Calculated properties

compound & symmetry & theory & calculated energy gap [eV] & observed \\
\hline
rhombohedral silver gallium ditelluride (AgGaTe₂) & R3m, no. 160 & hybrid DFT (HSE06) & 0.00 & AgGaTe2 (I-42d): band gap 1.32 eV \\
orthorhombic CaBi₂IrO₈ & Cmmm, no. 65 & hybrid DFT (HSE06) & 0.00 & - \\
triclinic C₁₄H₂₈N₂O₆ & P1̄, no. 2 & hybrid DFT (HSE06) & 6.81 & - \\
tetragonal ordered Ba₀.₅Sr₀.₅Cu₂V₂O₈ & I4̄2d, no. 122 & DFT (r2SCAN) & 1.26 & - \\
monoclinic ordered Na₀.₅Li₁.₅PaS₃ & C2/m, no. 12 & hybrid DFT (HSE06) & 1.33 & - \\
monoclinic CsSb₂ & C2/m, no. 12 & hybrid DFT (HSE06) & 0.32 & - \\
trigonal Mn₂SnCl₆ & P3̄1m, no. 162 & hybrid DFT (HSE06) & 4.07 & - \\
triclinic C₅H₆N₆S₄ & P1̄, no. 2 & hybrid DFT (HSE06) & 3.43 & - \\